Simulation summary

Compound & Symmetry & Method & Remark & Average volume per atom [Å^3/atom] & lab value \\
\hline
indium monoantimonide-I & - & CHGNet 0.3.0 (machine-learned potential) & - & 37 & volume 34.12 Å³/atom (diffraction) \\
triclinic ordered Mo0.5W0.5B4 & No. 2 & PBEsol & - & 8 & - \\
orthorhombic Ga4Pt & No. 68 & PET-OMat-S (machine-learned potential) & doubtful: it relaxed to a cell whose proportions differ from the given one's by over 8% & 19 & - \\
monoclinic SnGeSi4O12 & No. 5 & SevenNet-0 (machine-learned potential) & - & 14 & - \\
Pb2TiSnO6 & I4mm & PBE & - & 15 & - \\
FeSbAs & Pmn21 & MACE-MPA-0 (machine-learned potential) & - & 17 & - \\
monoclinic MoNbS2Se2 & No. 6 & PBE+D3(BJ) & - & 19 & - \\
tetragonal NiCoSi4 & No. 123 & PET-OMat-S (machine-learned potential) & - & 13 & - \\